| compound | space group | system | method | remark | result | observed |
|---|---|---|---|---|---|---|
| distrontium cerium oxide | Pbam, orthorhombic | - | Boltzmann equation in r2SCAN | - | proportion of κL due to wave-like phonon tunnelling at 300 K (Boltzmann equation, r2SCAN) 4.65 %; r2SCAN Boltzmann-transport lattice thermal conductivity anisotropy (highest/lowest direction) at 300 K 1.54; lowest principal lattice thermal conductivity at 300 K from the phonon Boltzmann equation with r2SCAN force constants 5.26 W/mK; r2SCAN BTE mode-averaged phonon linewidth normalized by frequency at 300 K 2.33 %; isotropic average of the lattice thermal conductivity tensor at 300 K (Boltzmann transport, r2SCAN meta-GGA) 6.27 W/mK | - |
| Ta₄SnC₂ | Cmcm, orthorhombic | - | the Boltzmann equation for a metal (r2SCAN, scaled by Ziman's formula, with PBEsol's spin-orbit correction) | - | Ziman resistivity ρe-ph at T = 77 K (r²SCAN plus SOC correction, if any) 16.37 micro-ohm cm | - |
| La3Bi2Se | Immm | - | DFT (r2SCAN) | - | magnetization M 0.0 μB/atom | - |
| CuCd₂AlTe₄ | I4̄, tetragonal | - | r2SCAN+rVV10 | - | shear modulus 19 GPa; modulus of elasticity 51 GPa | - |
| AlV₃O₉ | C2/c, monoclinic | - | r2SCAN+rVV10 | - | bulk elastic modulus 49 GPa | - |
| c-trihafnium tetranitride | - | - | r2SCAN+rVV10 | - | volume 11 A^3/atom | volume 10.75 Å³/atom (diffraction) |
| HgZn2Te3 | Imm2 | - | r2SCAN+rVV10 | - | bulk elastic modulus 49 GPa | - |
| Gd₂GeO₅ | P2₁/c, monoclinic | - | DFT (r2SCAN) | - | bulk elastic modulus 114 GPa | - |
| chalcopyrite ZnSnAs2 | I-42d | - | DFT (r2SCAN) | - | theoretical Eg^dir 0.33 eV | band gap 0.7 eV (polycrystal, thermal gap from Arrhenius slope of high-temperature conductivity) |
| Re₃Fe | P6₃/mmc, hexagonal | - | DFT (r2SCAN) | - | formation energy per atom 0.1 eV per atom | - |
| ordered MgGeSb₀.₅P₁.₅(001) surface | C2, monoclinic | - | DFT (r2SCAN) | may be polar | surface energy 0.8 J m-2 | - |
| VNiP(013) surface | Pnma, orthorhombic | - | DFT (r2SCAN) | - | vacuum work function 4.3 eV | - |
| BiPtS | P213 | - | DFT (r2SCAN) | - | bulk elastic modulus 105 GPa | - |
| Y₃Bi₂Te | P3̄m1, trigonal | - | r2SCAN+rVV10 | - | calculated density 7.39 g cm⁻³; ΔE vs. competing phases 9 meV per atom; cohesive energy Ec 4.74 eV per atom; electronic DOS g(EF) 0.31 per eV per atom | - |
| LaHCl2 | P63/mmc | - | the Bethe-Salpeter equation for an X-ray absorption spectrum (on r2SCAN's bands) | - | BSE-calculated cross-section σ at the first peak of the chlorine K-edge NEXAFS spectrum 0.19 Mb | - |
| Sc₃N₂S | P3̄m1, trigonal | - | DFT (r2SCAN) | - | volume 13 A^3/atom | - |
| Bi2Sb2S3 | R-3m | - | vdW-DF-cx | - | magnetization M 0.0 μB/atom | - |
| scandium orthoaluminate | P6₃cm, hexagonal | - | Boltzmann equation in r2SCAN | - | proportion of κL due to wave-like phonon tunnelling at 300 K (Boltzmann equation, r2SCAN) 5.60 %; r2SCAN Boltzmann-transport lattice thermal conductivity anisotropy (highest/lowest direction) at 300 K 1.05; lowest principal lattice thermal conductivity at 300 K from the phonon Boltzmann equation with r2SCAN force constants 17.23 W/mK; r2SCAN BTE mode-averaged phonon linewidth normalized by frequency at 300 K 1.22 %; isotropic average of the lattice thermal conductivity tensor at 300 K (Boltzmann transport, r2SCAN meta-GGA) 17.50 W/mK | - |
| Fe₂Co₃Ga | P3̄m1, trigonal | - | DFT (r2SCAN) | - | volume 11 A^3/atom | - |
| ordered CuIn₀.₅Ga₀.₅Te₂ | I4̄, tetragonal | temperature: 300, mass of: Ga, mass: 27.0 | Boltzmann equation in r2SCAN+rVV10, with Ga's mass set to 27 | - | average lattice thermal conductivity at 300 K (BTE, r2SCAN) with the atomic mass of one element changed 8.32 W/mK; lattice thermal conductivity along the most conductive direction at 300 K (BTE, r2SCAN, atomic mass of one element changed) 8.54 W/mK; minimum over directions of the lattice thermal conductivity κl at 300 K from r2SCAN Boltzmann transport with mass substitution on one element 7.89 W/mK; r2SCAN-BTE phonon thermal conductivity anisotropy factor (highest/lowest direction) at 300 K after changing the atomic mass of one element 1.08; mean phonon thermal conductivity of the isotopically pure crystal at 300 K from the Boltzmann transport equation in r2SCAN, with the mass of one element altered 8.47 W/mK; mean fractional linewidth ⟨Γ/ω⟩ at T = 300 K from the phonon BTE (r2SCAN, one element assigned a different mass) 1.16 % | - |
| W₂Mo₃Si₃(110) surface | Ibam, orthorhombic | - | DFT (r2SCAN) | - | surface energy 2.4 J m-2 | - |
| Ta₄N₅(001) surface | I4/m, tetragonal | - | DFT (PBEsol) | - | vacuum work function 3.1 eV | - |
| CdMnGa₄S₈ | P4̄, tetragonal | - | r2SCAN+rVV10 | - | calculated density 3.80 g cm⁻³; ΔE vs. competing phases 2 meV per atom; cohesive energy Ec 3.84 eV per atom | - |
| Zr₂CoNi | Fm3̄m, cubic | - | DFT (r2SCAN) | - | magnetization M 0.0 μB/atom | - |